DFT results

Compound	Space group	experiment	Theory	Remark	Formation energy [eV per atom]
rhombohedral B$_{2}$CTe	R3m, no. 160	-	optB86b-vdW	doubtful: it includes the strain energy of another functional's geometry	0.73
orthorhombic Al$_{3}$AsP$_{2}$	Cmc2$_{1}$, no. 36	-	PET-OMat-S (machine-learned potential)	-	-0.58
monoclinic GaSc$_{2}$AlB$_{2}$N$_{6}$	Cm, no. 8	-	PBE	-	-0.93
WSSe	P-3m1	-	PBE+D3(BJ)	-	-0.74
orthorhombic ordered PtGe$_{0.5}$Si$_{0.5}$	Pmc2$_{1}$, no. 26	-	LAK	doubtful: it includes the strain energy of another functional's geometry	-0.48
triclinic AlIn$_{3}$Ga$_{2}$Sb$_{6}$	P1, no. 1	-	PET-OMAD-S (machine-learned potential)	-	-0.09
hexagonal La$_{2}$NiSi$_{3}$	P$\bar{6}$m2, no. 187	-	PBE	doubtful: it includes the strain energy of another functional's geometry	-0.65
orthorhombic Ge$_{2}$SnSiO$_{8}$	Pmmm, no. 47	-	PBE+D3	-	-1.73
monoclinic Ga$_{2}$AlInO$_{6}$	Cm, no. 8	-	MACE-MPA-0 (machine-learned potential)	-	-2.20
3R-WS$_{2}$	R3m, no. 160	WS2 (P63/mmc): formation enthalpy -259.4 kJ/mol (thermochemical tables)	r2SCAN+rVV10	doubtful: it includes the strain energy of another functional's geometry	-0.97
hexagonal TaMoN$_{2}$	P$\bar{6}$, no. 174	-	rSCAN	doubtful: it includes the strain energy of another functional's geometry	-0.80
orthorhombic ZnSiN$_{2}$	Pna2$_{1}$, no. 33	-	PBEsol	-	-0.90